Computed values

When Al_C in orthorhombic Ge₂SiC [Pmm2] (sublattice concentration 1/8) is calculated with DFT (PBE), the DOS within ~0.4 eV of E_F is 0.180 states/eV per atom.

When orthorhombic RhCo₂ [Immm] is calculated with DFT (PBE) (remark: without LO-TO splitting), the highest Γ-point phonon frequency is 224 cm^-1.

We ran r2SCAN+rVV10 on As_Se (site 5 of 5) in monoclinic Pt₄SSe₇ [Pm] (doped with 7.14% arsenic) and found that its DOS within ~0.4 eV of E_F is 0.173 states/eV per atom.

We ran DFT (PBE) on monoclinic GeSiN₂O [Cm] and found that its theoretical VBM–CBM gap is 3.31 eV.

When the (110) surface plane of tetragonal ScNbGa₂ [P4/mmm] (d_slab = 10.2 Å) is calculated with DFT (PBE), the theoretical VBM–CBM gap is 0.00 eV.

We ran PET-MAD-S 1.6+D3(BJ) (machine-learned potential) on a freestanding sheet of rhombohedral In₂SeS [R3m] (4-layer) and found that its cleavage energy E_cl is 0.29 J/m^2.

When the (11-20) surface of MgZnO2 [P3m1] (6.5 Å film) is calculated with DFT (PBEsol), the average distance from each atom to its closest neighbor is 1.908 Å, the film thickness t from the outermost nuclear positions is 4.925 Å and the smallest interatomic separation is 1.868 Å.

Measurements on Ba3Cd2Sb4 (C2/m) find a volume of 34.31 Å³/atom (120 K, diffraction). When monoclinic Ba₃Cd₂Sb₄ [C2/m] is calculated with RPBE, the average volume per atom is 36.9 Å³ per atom.

When orthorhombic Cd₂ZnTe₃ [Imm2] is calculated with DFT (r2SCAN), the a-axis lattice constant is 4.516 Å, the unit-cell parameter b is 13.59 Å, the lattice constant c is 6.430 Å, the density is 5.665 g/cc, the average distance from each atom to its closest neighbor is 2.714 Å and the smallest interatomic separation is 2.647 Å.

We ran PBE+D3(BJ) on a sheet of Sn3GeS4Se4 [P3m1] (1 layer) and found that its average distance from each atom to its closest neighbor is 2.561 Å, its distance between the outermost atomic planes is 3.107 Å and its a-axis lattice constant is 7.377 Å.

We ran MACE-MPA-0 (machine-learned potential) on the (112̄0) surface plane of rhombohedral dibarium nitride [R3̄m] (d_slab = 7.8 Å) and found that its γ_surf is 0.16 J/m^2.

When monoclinic Nb₅VN₃ [Cm] is calculated with PET-OMat-S (machine-learned potential), the G_VRH is 100.5 GPa and the E_Hill is 264.1 GPa.